Q: What does r2SCAN+U+rVV10 give for Cs2CuCl4 (Pnma)?
A: The atomic volume is 32 Å3/atom.
Experiment gives it a volume of 32.88 Å³/atom (diffraction).

Task: estimate the r2SCAN result for tetragonal Mg<sub>4</sub>Au<sub>5</sub>Ge (P4/mmm).
Answer: maximum ρλ over the transport axes 16.9 ×10⁻¹⁶ Ω m²

Task: estimate the r2SCAN result for monoclinic Sr<sub>3</sub>BiGaO<sub>6</sub> (P2<sub>1</sub>/c).
Answer: electron effective mass m<sub>e</sub>* at 2° from a 0.35 m0 and electron m* at 2° relative to the a–b plane normal 6.2 m0

Q: What does HSE06 give for monoclinic Cs<sub>6</sub>AuH<sub>5</sub> (C2/m)?
A: The calculated E<sub>g</sub>^dir is 2.88 eV, the calculated band-gap energy (incl. SOC) is 2.84 eV and the calculated smallest same-k valence-to-conduction gap with SOC is 2.84 eV.

Task: estimate the r2SCAN result for orthorhombic Hf<sub>4</sub>Zr<sub>3</sub>In (Immm).
Answer: shortest Hf–Hf distance 3.14 Å, distance between the nearest hafnium and zirconium atoms 3.14 Å and distance between the nearest zirconium and indium atoms 3.14 Å

Task: estimate the r2SCAN result for rhombohedral Sr<sub>4</sub>N<sub>2</sub>BrCl (R-3m).
Answer: ΔE(VB1–VB2) 0.00 eV

Q: What does r2SCAN+rVV10 give for ZrSnSe3S (Pmn21)?
A: The V<sub>zz</sub> at the Zr nucleus is -2.67 ×10²¹ V/m², the Zr quadrupolar asymmetry parameter η<sub>Q</sub> is 0.50, the absolute value of the nuclear quadrupole coupling constant of zirconium is 11.3 MHz, the highest Zr NQR frequency is 3.26 MHz, the V<sub>zz</sub> at the Sn nucleus is 3.05 ×10²¹ V/m² and the Sn quadrupolar asymmetry parameter η<sub>Q</sub> is 0.28.

Q: What does r2SCAN give for Fe14CoGa (Cmmm)?
A: The net magnetic moment μ is 2.4 μ_B/atom.